DFT results

orthorhombic ScSeCl in Pmmn, #59, temperature: 600, doping: 21; r2SCAN; conductivity mass with 10²¹ electrons per cm³ at 600 K: 1.54 mₑ; complexity factor with 10²¹ electrons per cm³ at 600 K: 3.0; peak power factor with electrons at 600 K for 10 fs along the best axis: 75.7 μW/(cm K²); conductivity mass with 10²¹ holes per cm³ at 600 K: 0.90 mₑ; complexity factor with 10²¹ holes per cm³ at 600 K: 0.4; peak power factor with holes at 600 K for 10 fs along the best axis: 31.1 μW/(cm K²)
cubic In₂ZrCl₆ in Fm3̄m, #225; r²SCAN+rVV10; volume: 27 Å³/atom
weissbergite (TlSbS2) in P-1; HSE06+D3; computed band gap: 1.7 eV; vs experiment: band gap = 1.56 eV (300 K, indirect, reflectivity)
orthorhombic Li₂CdSiO₄ in Pmn2₁, #31; r²SCAN, of the electrons alone, at long wavelengths; refractive index: 1.746; birefringence: 0.070
orthorhombic Cu₃NbO₄ in Cmmm, #65; r²SCAN+rVV10; net magnetic moment: 0.0 μB/atom
rhombohedral Sr₃SnSe₄ in R3m, #160; HSE06; computed band gap: 1.2 eV
WC-type MoN in P6̄m2, #187; PBEsol; resistivity at 300 K of a square wire 8 nm wide: 19.8 μΩ cm
rhombohedral AuAlS₂ in R3̄m, #166; HSE06; computed band gap: 2.4 eV
orthorhombic RbNaSiO₃ in Aea2, #41; HSE06; computed band gap: 5.2 eV
rhombohedral PbMg(CO₃)₂ in R3̄, #148; r2SCAN; volume: 12 Å³/atom
monoclinic MgTa₃H₄ in P2/m, #10; r2SCAN; formation energy: -0.1 eV/atom
LiIrS2 in P-3m1, temperature: 300, bands: hse06, carriers: holes, doping: 19; perturbation theory (r²SCAN); electronic permittivity, as AMSET was given it: 10.0
cubic Rh₂P in Fm3̄m, #225; PBEsol; volume: 14 Å³/atom; vs experiment: volume = 13.90 Å³/atom (diffraction)
Cs14Zr7AsF39 in P3; PBE0; density: 4.17 g/cm³
orthorhombic CaPtSi in Pnma, #62; r²SCAN+rVV10; density: 7.90 g/cm³; energy above competing phases: 40 meV/atom; cohesive energy: 5.39 eV/atom; states at Fermi level: 0.44 per eV per atom
trigonal Sr₃Au₂Zn₂P₄ in P3̄m1, #164; r²SCAN+rVV10; plasmonic quality −ε1/ε2 at 633 nm: 0.00; reflectance at 633 nm: 37 %; transmittance of daylight through a film 10 nm thick: 36 %; contrast of the reflectance between polarisations at 633 nm: 6 points
PrIr2B2 in Fddd; PBEsol; rise of pressure for each kelvin at fixed volume and 300 K by PBEsol: 3.42 MPa/K; absolute value of the mean linear thermal expansion at 300 K by PBEsol: 5.7 10⁻⁶/K
orthorhombic NaSbS₂ in Fdd2, #43; r²SCAN+rVV10; computed least direct gap: 1.40 eV; vs experiment: NaSbS2 (alloy, Fm-3m): smallest direct gap = 2.0 eV (film, optical absorption)
monoclinic NaOH·H₂O in Pc, #7; HSE06; computed least direct gap: 6.10 eV
tetragonal Li₆BaZn₂ in P4/mmm, #123; PBEsol; formation energy: 0.0 eV/atom
rhombohedral TlSnF₃ in R3m, #160; r²SCAN, static, by perturbation theory; powder-averaged static d: 3.79 pm/V; largest static d for like polarisations: 5.15 pm/V
rhombohedral SnSb₂Te₄ in R3̄m, #166; optB86b-vdW; volume: 32 Å³/atom; vs experiment: volume = 31.94 Å³/atom (diffraction)
MgGa2Se4 in I-4; r²SCAN+rVV10; net magnetic moment: 0.0 μB/atom
NaIrS2 in P-3m1; DD-r²SCANH with spin-orbit coupling; excess of the least direct gap over the band gap by DD-r2SCANH: 0.11 eV
monoclinic CdZnP₂S₆ in C2, #5; HSE06; computed band gap: 3.1 eV
orthorhombic Rb₂SnAs₂ in Ibam, #72; r²SCAN+rVV10; formation energy: -0.5 eV/atom
zircon-type HfSiO₄; PBEsol, fully quasi-harmonic; mean linear thermal expansion at 300 K in the full quasi-harmonic approximation by PBEsol: 3.0 10⁻⁶/K; vs experiment: linear thermal expansion coefficient = 3.6 10⁻⁶/K (298 to 1573 K, XRD)
orthorhombic Cs₂K₄Au₃S₂ in Immm, #71; a sum over the Fermi surface (r²SCAN on LDA's structure, without spin-orbit coupling); mean plasma frequency: 2.59 eV; lowest plasma frequency of any direction: 0.22 eV; highest plasma frequency of any direction: 3.32 eV; root-mean-square Fermi velocity: 8.84 10⁵ m/s; resistivity times mean free path: 69.4 10⁻¹⁶ Ω m²; resistivity times mean free path, along the best axis: 44.8 10⁻¹⁶ Ω m²
triclinic RbNaBe₂F₆ in P1, #1; r²SCAN+rVV10; density: 2.91 g/cm³; energy above competing phases: 26 meV/atom; cohesive energy: 4.86 eV/atom
rhombohedral Bi₂InSe₄Cl in R3m, #160; r²SCAN+rVV10; volume: 28 Å³/atom
hexagonal KNaTe in P6₃mc, #186; HSE06; computed band gap: 2.6 eV
orthorhombic CsZnPS₄ in I222, #23; r²SCAN+rVV10; density: 2.90 g/cm³; energy above competing phases: 31 meV/atom; cohesive energy: 3.47 eV/atom